With DFT (LDA), we obtain for the (001) face of NaCl-type gadolinium antimonide (12.2 Å film) a mean distance to the nearest neighbour of 3.030 Å, a distance between the film's outermost nuclei of 9.377 Å and a shortest distance between two atoms of 2.999 Å. Calculations on the (10-10) surface of Hf3As2S3 (P-62m) (6.2 Å film) with DFT-PBE yield an electron affinity of 3.54 eV. In the lab, SiC (P63mc) shows a = 3.081, c = 15.11 Å (6H, ceramic, X-ray diffraction). Calculations on 6H-SiC (P63mc) with DFT-PBEsol yield a lattice constant a of 3.085 Å and a lattice constant c of 15.14 Å. With PET-MAD-S 1.6 (machine-learned potential), we obtain for Ti2V4TaNbSi8 (Amm2, no. 38) (remark: doubtful: it relaxed to a cell whose proportions differ from the given one's by over 8%) a volume of 14.1 Å³/atom. Calculations on the (110) face of zinc-blende gallium nitride (F-43m, no. 216) (4.8 Å film) with PBE+D3(BJ) (remark: doubtful: it includes the strain energy of another functional's geometry) yield a surface energy of 2.12 J/m2. Calculations on the (10-10) face of NiAs-type vanadium phosphide (P63/mmc, no. 194) (8.0 Å film) with rVV10 (remark: doubtful: it includes the strain energy of another functional's geometry) yield a surface energy of 1.74 J/m2. With DFT-PBE, we obtain for a neutral vacant As site (VAs) in LaOs4As12 (Im-3, no. 204) (34-atom cell, from the pure elements) a defect formation energy of 2.86 eV. Calculations on the (001) face of ε-iron monosilicide (P213, no. 198) (6.7 Å film) with DFT-PBE (remark: doubtful: the average over energy may be far from the value at the Fermi level itself, and can even change the other way) yield a density of states within about 0.2 eV of the Fermi level of 1.500 states/eV per atom. With DFT-r2SCAN, we obtain for Zn2TeSe (Pmc21, no. 26) (remark: doubtful: it includes the strain energy of another functional's geometry) an energy of formation of -0.69 eV/atom. With DFT-PBEsol, we obtain for a slab model of the (111) surface of Ag3In (about 10 Å thick, with Bi for the outermost In) (remark: doubtful) a work function of 4.24 eV. When AlGaO3 (alloy, R-3c) is measured, the band gap is 6.45 eV (film, XPS energy-loss onset). With HSE06@PBE, we obtain for β-AlGaO3 a computed band gap of 4.76 eV. Calculations on ZnCd3O4 (P-43m) with vdW-DF yield an elastic Debye temperature of 254.6 K. As measured, Al0.5Ga1.5O3 (alloy, monoclinic beta, C2/m) has a band gap of 5.15 eV (film, XPS energy loss onset). With DFT-PBEsol, we obtain for a neutral O interstitial (O_i) in Ga3AlO6 (Cm, no. 8) (30-atom cell) a computed widest gap near the Fermi level of 2.359 eV and a computed gap between filled and empty levels of 2.359 eV. Calculations on a neutral vacant Ti site (VTi) in A15 Ti3Hg (32-atom cell, Ti-rich) with DFT-PBE yield a defect formation energy of 2.36 eV. Calculations on the (100) face of ZrPtSi2 (Pmn21, no. 31) (6.1 Å film) with DFT-r2SCAN yield a computed band gap of 0.00 eV. With PBE+D3(BJ), we obtain for a freestanding sheet of Mo3WS4Se4 (R3m, no. 160) (1 layer) (remark: doubtful) an ionization energy of 5.19 eV. Calculations on a neutral B vacancy (site 12 of 12) in GaB6As (C2) (32-atom cell, from the pure elements) with PBE+D3(BJ) (remark: doubtful: it includes the strain energy of another functional's geometry) yield a defect formation energy of 2.73 eV. Calculations on SnGe4SeTe4 (R3m, no. 160) with DFT-r2SCAN yield an energy of formation of -0.11 eV/atom. Calculations on the (10-10) face of iron palladium (FePd) (P63/mmc, no. 194) (4.6 Å film) with DFT-PBEsol yield a mean distance to the nearest neighbour of 2.495 Å, a distance between the film's outermost nuclei of 3.337 Å and a shortest distance between two atoms of 2.423 Å. Calculations on In2SbBi (P4mm) with r²SCAN+D3(BJ) (remark: doubtful: it includes the strain energy of another functional's geometry) yield an energy of formation of -0.01 eV/atom. Calculations on the (110) surface of rock-salt InP (Fm-3m) (5.9 Å film) with DFT-PBE yield a mean distance to the nearest neighbour of 2.710 Å, a distance between the film's outermost nuclei of 3.814 Å and a shortest distance between two atoms of 2.689 Å. With PW91, we obtain for IrNiSi2 (Pmc21) (remark: doubtful: it includes the strain energy of another functional's geometry) an energy of formation of -0.57 eV/atom. With DFT-r2SCAN, we obtain for a neutral Br interstitial in vacancy-ordered double perovskite Rb2TeBr6 (Fm-3m) (36-atom cell) a net spin moment of the cell of 1 μB and a largest spin moment on one atom of 0.395 μB. With DFT-HSE06, we obtain for the (010) surface of FeAsS (P21/c) (8.4 Å film) (remark: doubtful: the step to a band edge, which was taken from another method's bands, may not hold here) an ionization energy of 5.00 eV. With DFT-PBE, we obtain for the (001) face of Y2CdZrO6 (P21/c, no. 14) (5.8 Å film) an electron affinity of 3.70 eV. Calculations on AlIn3AsSb3 (R3m, no. 160) with HSE03 yield a computed band gap of 0.57 eV. With DFT-PBE, we obtain for NaLaCd4P4 (P2/m, no. 10) a computed smallest direct gap of 0.952 eV. With DFT-PBE, we obtain for In9AlGa2As12 (Cm, no. 8) an energy of formation of -0.26 eV/atom. Calculations on Te substituting for As in K2Be2AsP (P-6m2) (1 in 4) with MACE-MPA-0+D3(BJ) (machine-learned potential) yield a substitution energy of 0.20 eV. Calculations on a neutral vacant Ti site (VTi) in TiWC (P3m1, no. 156) (27-atom cell) with DFT-PBE yield a density of states within about 0.4 eV of the Fermi level of 0.528 states/eV per atom. Calculations on VMoN2 (P-3m1, no. 164) with SevenNet-l3i5 (machine-learned potential) yield an energy of formation of -0.76 eV/atom. With DFT-PBE, we obtain for the (11-20) surface of SnGe3 (R3m) (6.4 Å film, hydrogen-capped) an electron affinity of 3.75 eV.